Calculated properties

| Crystal | Space group | Case | Theory | Result | lab value |
|---|---|---|---|---|---|
| CdHgTe2 | #123 | - | GGA-PBEsol | lattice constant a 4.248 Å; lattice constant c 6.006 Å; density 8.706 g/cm³; mean distance to the nearest neighbour 3.003 Å | - |
| Eu2Pd7P4 | #31 | - | PBE+U | lattice constant a 4.062 Å; lattice constant b 9.930 Å; lattice constant c 11.20 Å | - |
| Pb3ZrTi2O9 | #123 | - | GGA-PBEsol | lattice constant a 4.017 Å; lattice constant c 11.93 Å; density 8.220 g/cm³; mean distance to the nearest neighbour 2.127 Å | - |
| RuIrBr6 | #162 | - | PBE+D3(BJ) | lattice constant a 6.470 Å; lattice constant c 5.862 Å; density 6.038 g/cm³; mean distance to the nearest neighbour 2.504 Å | - |
| Ge2BiGaTe5 | P3m1 | P3m1 order with 20% unlike pairs | rev-vdW-DF2 | lattice constant a 4.223 Å; lattice constant c 16.90 Å; density 6.756 g/cm³; mean distance to the nearest neighbour 2.937 Å | - |
| CsMnTlF6 | #74 | - | PBE+U | lattice constant a 7.818 Å; lattice constant b 8.186 Å; lattice constant c 11.27 Å | - |
| ZnSnO3 | #12 | -1.5% uniaxial strain along [001] | DFT-LDA | lattice constant a 12.79 Å; lattice constant b 3.219 Å; lattice constant c 5.894 Å; density 6.525 g/cm³; mean distance to the nearest neighbour 1.938 Å; shortest distance from Zn to its first shell of neighbours 1.894 Å | - |
| Li2TaNbO6 | #146 | -3% uniaxial strain along [0001] | GGA-PBEsol | lattice constant a 5.183 Å; lattice constant c 13.38 Å; density 6.141 g/cm³; mean distance to the nearest neighbour 1.933 Å; shortest distance from Li to its first shell of neighbours 2.034 Å; longest distance from Li to its first shell of neighbours 2.276 Å | - |
| CsNbWO6 | #74 | +1.5% biaxial strain in the (100) plane | GGA-PBEsol | lattice constant a 7.271 Å; lattice constant b 7.487 Å; lattice constant c 10.57 Å; density 5.836 g/cm³; mean distance to the nearest neighbour 2.081 Å; shortest distance from Cs to its first shell of neighbours 3.281 Å | - |
| CsKGe2Br6 | #6 | -2% uniaxial strain along [100] | r2SCAN meta-GGA | lattice constant a 6.075 Å; lattice constant b 7.551 Å; lattice constant c 8.237 Å; density 3.647 g/cm³; mean distance to the nearest neighbour 2.696 Å; shortest distance from Ge to its first shell of neighbours 2.477 Å | - |
| GeSi3 | Fmm2 | - | GGA-PBE | lattice constant a 3.913 Å; lattice constant b 9.532 Å; lattice constant c 9.648 Å; density 2.896 g/cm³; mean distance to the nearest neighbour 2.383 Å | - |
| TiSn2SSe5 | P3m1 | - | r2SCAN+D3(BJ) | lattice constant a 3.716 Å; lattice constant c 18.32 Å; density 5.399 g/cm³; mean distance to the nearest neighbour 2.630 Å; shortest distance from Se to its first shell of neighbours 2.588 Å; longest distance from Se to its first shell of neighbours 2.683 Å | - |
| Ca4GeN4 | P21/c | +1.5% biaxial strain in the (010) plane | r2SCAN meta-GGA | lattice constant a 9.371 Å; lattice constant b 5.982 Å; lattice constant c 11.27 Å; density 3.389 g/cm³; mean distance to the nearest neighbour 2.122 Å; shortest distance from N to its first shell of neighbours 1.892 Å | Ca4GeN4 (P21/c): a = 9.282, b = 6.043, c = 11.161 Å (on the paper's own axes) |
| Nb3CrP3 | #63 | - | GGA-PBE | lattice constant a 3.399 Å; lattice constant b 13.81 Å; lattice constant c 18.58 Å | - |
| Al3AsSb2 | #44 | -3% biaxial strain in the (001) plane | GGA-PBE | lattice constant a 4.163 Å; lattice constant b 12.48 Å; lattice constant c 6.224 Å; density 4.102 g/cm³; mean distance to the nearest neighbour 2.535 Å; shortest distance from Sb to its first shell of neighbours 2.650 Å | - |
| Ti2STe2Se | - | two-dimensional (2D) nanosheet | DFT-LDA | lattice constant a 6.851 Å; mean distance to the nearest neighbour 2.527 Å; height between the outermost atoms 3.691 Å; shortest distance from Ti to its first shell of neighbours 2.384 Å; longest distance from Ti to its first shell of neighbours 2.743 Å | - |
| BaFeC2O6 | #167 | - | PBE+U | lattice constant a 5.120 Å; lattice constant c 34.68 Å | - |
| MoFe2B4 | #71 | - | GGA-PBE | lattice constant a 2.983 Å; lattice constant b 3.093 Å; lattice constant c 12.59 Å; density 7.172 g/cm³; mean distance to the nearest neighbour 1.944 Å; shortest distance from Fe to its first shell of neighbours 2.060 Å | a = 2.987, b = 3.097, c = 12.75 Å (single crystal, 293 K, single-crystal X-ray diffraction, on the paper's own axes) |
| Pt3PdSi4 | #6 | -1.5% uniaxial strain along [100] | GGA-PBEsol | lattice constant a 5.475 Å; lattice constant b 3.605 Å; lattice constant c 5.969 Å; density 11.33 g/cm³; mean distance to the nearest neighbour 2.416 Å; shortest distance from Pt to its first shell of neighbours 2.409 Å | - |
| SnSeClI | #8 | - | PBE+D3(BJ) | lattice constant a 14.32 Å; lattice constant b 3.942 Å; lattice constant c 18.52 Å; density 4.625 g/cm³; mean distance to the nearest neighbour 2.749 Å; β of the conventional cell 98.40 ° | - |
| Mg2Zn2Si4P3N5 | P1 | -1% uniaxial strain along [100] | GGA-PBE | lattice constant a 5.306 Å; lattice constant b 6.012 Å; lattice constant c 6.923 Å; density 3.420 g/cm³; mean distance to the nearest neighbour 1.942 Å; shortest distance from P to its first shell of neighbours 2.219 Å | - |
| SnSi3C4 | #215 | -3.6% uniaxial strain along [111] | DFT-LDA | lattice constant a 4.455 Å; density 4.720 g/cm³; mean distance to the nearest neighbour 1.889 Å; shortest distance from Si to its first shell of neighbours 1.859 Å; longest distance from Si to its first shell of neighbours 1.899 Å; mean transverse strain 0.545 % | - |
| TiSiP2I2 | #6 | - | r2SCAN+D3(BJ) | lattice constant a 6.506 Å; lattice constant b 3.567 Å; lattice constant c 6.819 Å; density 4.112 g/cm³; mean distance to the nearest neighbour 2.452 Å; β of the conventional cell 91.89 ° | - |
| In3GaTeSe3 | P3m1 | -2.4% uniaxial strain along [1-100] | PBE+D3(BJ) | lattice constant a 3.978 Å; lattice constant c 16.72 Å; density 5.560 g/cm³; mean distance to the nearest neighbour 2.635 Å; shortest distance from In to its first shell of neighbours 2.619 Å; longest distance from In to its first shell of neighbours 2.801 Å | - |
| WNbS2Te2 | P3m1 | -2% uniaxial strain along [11-20] | rVV10 | lattice constant a 3.473 Å; lattice constant c 13.39 Å; density 7.167 g/cm³; mean distance to the nearest neighbour 2.577 Å; shortest distance from W to its first shell of neighbours 2.468 Å; longest distance from W to its first shell of neighbours 2.775 Å | - |
| Ge3C2S2 | #143 | +3% biaxial strain in the (0001) plane | r2SCAN meta-GGA | lattice constant a 10.05 Å; lattice constant c 3.306 Å; density 3.517 g/cm³; mean distance to the nearest neighbour 1.978 Å; shortest distance from S to its first shell of neighbours 2.209 Å; longest distance from S to its first shell of neighbours 2.355 Å | - |
| Rb2ClBr | P4/mmm | +3% biaxial strain in the (001) plane | GGA-PBE | lattice constant a 4.221 Å; lattice constant c 8.153 Å; density 3.273 g/cm³; mean distance to the nearest neighbour 3.597 Å; shortest distance from Cl to its first shell of neighbours 3.579 Å; longest distance from Cl to its first shell of neighbours 3.579 Å | - |
| Li3Ni3AgO8 | #166 | +1% biaxial strain in the (0001) plane | GGA-PBEsol | lattice constant a 5.899 Å; lattice constant c 14.07 Å; density 5.085 g/cm³; mean distance to the nearest neighbour 1.958 Å; shortest distance from Ni to its first shell of neighbours 1.888 Å; longest distance from Ni to its first shell of neighbours 2.081 Å | - |
| Ta5C3Si2 | C2/m | at 3 GPa | DFT-LDA | lattice constant a 5.393 Å; lattice constant b 3.119 Å; lattice constant c 15.08 Å; density 13.15 g/cm³; mean distance to the nearest neighbour 2.257 Å; mean distance from the Ta site to its first shell of neighbours 2.178 Å | - |
| Ba2NbTiO6 | #123 | +2% biaxial strain in the (110) plane | GGA-PBEsol | lattice constant a 4.052 Å; lattice constant c 8.228 Å; density 6.288 g/cm³; mean distance to the nearest neighbour 2.189 Å; shortest distance from Ti to its first shell of neighbours 2.026 Å; longest distance from Ti to its first shell of neighbours 2.069 Å | - |
| WReS3Te | #156 | - | PBE+D3(BJ) | lattice constant a 3.293 Å; lattice constant c 12.23 Å; density 8.589 g/cm³; mean distance to the nearest neighbour 2.455 Å | - |
| TiCoCuAl | P4mm | +1.6% biaxial strain in the (001) plane | GGA-PBEsol | lattice constant a 2.854 Å; lattice constant c 6.311 Å; density 6.373 g/cm³; mean distance to the nearest neighbour 2.510 Å; shortest distance from Co to its first shell of neighbours 2.498 Å; longest distance from Co to its first shell of neighbours 2.512 Å | - |